First-principles data

Within r²SCAN, Cr2 Cu1 Li1 O6 in R3 is found to have a calculated band gap of 0.00 eV.

Ag2 O8 Pd3 in Cm was studied in GGA-PBEsol, where its calculated band gap equals 0.00 eV.

Ge4 Li3 Mn4 Ni4 in P4̄3m was studied in r²SCAN, where its calculated band gap equals 0.00 eV.

Measurements on Ag1 Bi1 O1 S1 (P4/nmm) find a band gap of 1.5 eV (tetragonal ZrSiCuAs type, powder, diffuse reflectance UV-Vis). Within r²SCAN+D4, Ag1 Bi1 O1 S1 in P4/nmm is found to have a calculated band gap of 0.92 eV.

Within HSE, Br1 I4 Ta1 in I4 is found to have a calculated band gap of 2.03 eV.

Within HSE, YNi4P2 in P42/mnm is found to have a calculated band gap of 0.00 eV.

Cd2 La1 S4 Tl1 in R3̄m was studied in HSE, where its calculated band gap equals 1.86 eV.

Within HSE, Be1 C2 Mg1 Si1 in P3m1 is found to have a calculated band gap of 2.19 eV.